Computed values

crystal & symmetry & case & theory & theoretical band gap [eV] & experiment \\
\hline
SrO2 & C2/c & - & DD-RSH-CAM & 7.63 & - \\
SrC$_{6}$ & No. 166 & - & vdW-DF3-opt1 & 0.00 & SrC6 (P63/mmc): band gap 0 eV (a metal, no gap) \\
Ti3Ag & Pm-3n & -3% biaxial strain in the (001) plane, other dimensions held & r2SCAN+SOC & 0.00 & - \\
ZrVSe2Te2 & P2/m & on the lattice of ZrHfSe2Te2 & DFT-HSE06 & 0.00 & - \\
L12 MnNi$_{3}$ & No. 221 & (001) plane strained biaxially by -0.8% & DFT-HSE06 & 0.00 & unstrained MnNi3 (ordered fcc, Pm-3m): band gap 0 eV (metallic, no gap) \\
ordered Hf$_{0.5}$Zr$_{0.5}$S$_{2}$ & No. 164 & superlattice with a 2 + 2 repeat & evGW0@r2SCAN & 1.95 & - \\
Tl$_{3}$FBr$_{2}$ & No. 71 & - & DD-RSH-CAM & 3.03 & - \\
HfAuZn$_{2}$ & No. 71 & - & DFT-HSE06 & 0.00 & - \\
beta-germanium nitride & - & - & GW (G0W0@r2SCAN) & 4.11 & - \\
barium zincate (BaZnO$_{2}$) & No. 63 & (010) plane strained biaxially by +2% & mBEEF & 2.79 & - \\
Sc$_{6}$Sn$_{2}$C & No. 225 & - & MGGAC & 0.00 & - \\
TlGeSbI6 & P312 & - & DFT-PBEsol & 1.28 & - \\
CdCuSb$_{2}$ & No. 38 & cell parameters taken from AuCuSb$_{2}$ & DFT-r2SCAN & 0.00 & - \\
IrSbTe & No. 198 & - & DD-r2SCANH & 1.18 & - \\
Ba2SCl2 & P-3m1 & - & PBE0 & 5.22 & - \\
HfZrMoZn & No. 99 & - & PBEsol+DMFT & 0.00 & - \\
SrPt$_{2}$Hg$_{3}$ & No. 191 & sheared by +2.25% between the [0001] and [11-20] axes & DFT-r2SCAN & 0.00 & - \\
zinc-blende ZnSe & - & ε_[001] = +3%, uniaxial & DFT-HSE06 & 2.33 & unstrained ZnSe (F-43m): band gap 2.58 eV (298 K) \\
ScYO$_{3}$ & No. 148 & - & TASK & 5.81 & ScYO3 (phase not stated): band gap 5.8 eV (film, co-sputtered on Ge) \\
Cd$_{5}$HgSe$_{4}$Te$_{2}$ & No. 156 & ε_[11-20] = +4.5%, uniaxial & M06-2X & 2.86 & - \\
ordered Ga$_{0.6}$Al$_{0.4}$Sb & No. 44 & - & GW (G0W0@r2SCAN) & 1.40 & Ga0.6Al0.4Sb (alloy, F-43m): band gap 1.16 eV (300 K, cast ingot, p-type 8.6e17 to 2.8e18 cm-3, optical) \\
wurtzite indium arsenide & No. 186 & - & DFT (LDA) & 0.00 & InAs (wurtzite, P63mc): band gap 0.44 eV (nanostructure, 300 K, polarized photocurrent spectroscopy) \\
ordered Sn$_{0.5}$Ge$_{0.5}$Se$_{0.5}$Te$_{0.5}$ & No. 11 & - & TM & 0.47 & - \\
Ti$_{3}$TaAl$_{2}$N$_{2}$ & No. 156 & - & DFT-HSE06 & 0.00 & - \\